Crystal, Symmetry, Case, Method, Volume [Å³ per atom], expt.
Sn2Y2Cu2As3P, Cm, -, PET-MAD-S 1.6 (machine-learned potential), 22.8, -
FeB-type zirconium monosilicide, -, -, r²SCAN, 17.7, volume = 17.41 Å³/atom (diffraction)
monoclinic NbOFBr2, "C2, No. 5", -, SevenNet-l3i5+D3(BJ) (machine-learned potential), 23.2, -
orthorhombic Li2KF3, "Immm, No. 71", -, PET-MAD-S 1.6+D3(BJ) (machine-learned potential), 11.2, -
rhombohedral SnSc2P, "R-3m, No. 166", -, r²SCAN, 21.7, -
monoclinic Ga2In2AsP3, "C2, No. 5", -, r²SCAN, 23.5, -
trigonal Cd4Mg2S3Se3, "P3m1, No. 156", -, GGA-PBEsol, 25.7, -
cobalt triantimonide skutterudite, -, pressure: 0.5 GPa, r2SCAN+rVV10, 22.8, CoSb3 (Im-3) at ambient pressure: volume = 23.69 Å³/atom (diffraction)
skippenite (Bi2Se2Te), R-3m, at 1.5 GPa, HSE06+D3(BJ), 28.0, Bi2Se2Te (R-3m) at ambient pressure: volume = 29.43 Å³/atom (diffraction)
orthorhombic Pd7NiFe, "Fmm2, No. 42", -, HSE, 14.4, -
tetragonal BiHf2Sc2Sb, "I4mm, No. 107", -, GGA-PBEsol, 22.6, -
monoclinic MgSr5S6, "C2/m, No. 12", uniaxial [010] strain of -2.4%, PET-OMat-S (machine-learned potential), 25.9, -
YHf2NbO8, I-4, -, r²SCAN, 11.6, -
tetragonal K2SCl4I2, "I4/m, No. 87", -, r2SCAN-L, 30.4, -
tetragonal RuCo2Si2, "I4/mmm, No. 139", -, HSE, 11.9, -
Rb2PdTeSe, Imm2, -, r2SCAN+D3(BJ)-ATM, 31.9, -
trigonal GaRbGeBr6, "P312, No. 149", -, r²SCAN, 35.7, -
monoclinic Au4MnHf, "C2/m, No. 12", -, PET-OMat-S (machine-learned potential), 17.8, -
NaICl2, P63/mmc, -, GAM, 33.5, -
tetragonal Al4Ir5RuMo2, "I4/mmm, No. 139", -, HSE, 13.6, -
Zn3PI3, Pm, -, r²SCAN, 30.1, -
Cd5HgSTe5, P3m1, -, PET-OMat-S (machine-learned potential), 34.7, -
rhombohedral Sc2S3 (discandium trisulfide), "R-3, No. 148", pressure: 0.5 GPa, r²SCAN, 21.6, -
tetragonal CuAu4, "I4/mmm, No. 139", -, TM, 15.9, -
orthorhombic Pd2Nb3Hf3, "Immm, No. 71", -, r2SCAN+SOC, 18.6, -
rhombohedral Hg2Cd2SeTe3, "R3m, No. 160", -, LDA, 32.2, -
Cd4Hg4S7Se, P3m1, -, optB88-vdW, 27.0, -
ScSnTe, P4/nmm, at 4 GPa, PET-OMat-S (machine-learned potential), 23.8, -
monoclinic Sn2Zn3Te5, "C2/m, No. 12", -, r²SCAN, 26.8, -
tetragonal Al4CO4 (aluminium tetraoxycarbide), "I-4, No. 82", -, HSE, 11.7, Al4CO4 (Cmc21): volume = 12.46 Å³/atom (diffraction)
monoclinic Ga3AlLa2Ca2Si4, "Cm, No. 8", -, GGA-PBEsol, 21.5, -
rhombohedral Cd2YAsO6, "R3, No. 146", -, HSE, 12.0, -